Computed values

Hg2GeSiAs4 (space group I-4, No. 82) by r2SCAN+rVV10 → volume 24.4 Å³/atom
TaThN3 (space group Pnma, No. 62) by r²SCAN → magnetic moment 0.00 μB/atom
molybdenum dioxydichloride (MoO2Cl2) (space group Cmc21, No. 36) by HSE → calculated least direct gap 3.31 eV, calculated band gap with spin-orbit coupling 3.30 eV
Lu2NaRbO4 (space group P-6m2, No. 187) by r²SCAN → magnetic moment 0.00 μB/atom
CuSb (space group P21/m, No. 11) by r²SCAN → density 7.17 g/cm³, energy above competing phases 66 meV/atom, cohesive energy 3.15 eV/atom, states at Fermi level 0.18 per eV per atom
YAc8Sc7O24 (space group P-1) by r²SCAN → formation energy -3.81 eV/atom
Nb8N9 (space group I-4m2) by r²SCAN → magnetic moment 0.00 μB/atom
Ca2SrF6 (space group I4/mmm, No. 139) by r²SCAN → volume 14.3 Å³/atom
ramsdellite MnO2 (space group Pnma) by r2SCAN+U → volume 10.0 Å³/atom [observed: volume 9.96 Å³/atom (diffraction)]
BaU4Pt5 (space group Cmcm) by r²SCAN (remark: the magnetic order is undecided) → magnetic moment 0.00 μB/atom
NbS8P2 (space group Cmce, No. 64) by r2SCAN+rVV10 → formation energy -0.52 eV/atom
cubic HgCsCl3 by r2SCAN+rVV10 → bulk modulus 37 GPa
Ir2MgBa3 (space group Fd-3m, No. 227) by r2SCAN+rVV10 → density 8.31 g/cm³, cohesive energy 3.96 eV/atom, states at Fermi level 0.546 per eV per atom
Cu2MgHfTe4 (space group P-42m) by r2SCAN+rVV10 → magnetic moment 0.00 μB/atom
Li11B12C12 (space group P-31m, No. 162) by r²SCAN → density 2.13 g/cm³, energy above competing phases 29 meV/atom, cohesive energy 5.62 eV/atom, states at Fermi level 0.17 per eV per atom
AlMnAs2 (space group P3m1, No. 156) by r²SCAN → largest atomic moment 3.99 μB, magnetisation 0.56 T, size of the spin polarisation at Fermi level 100 %, lead of parallel spins over the best other order 23.5 meV per magnetic atom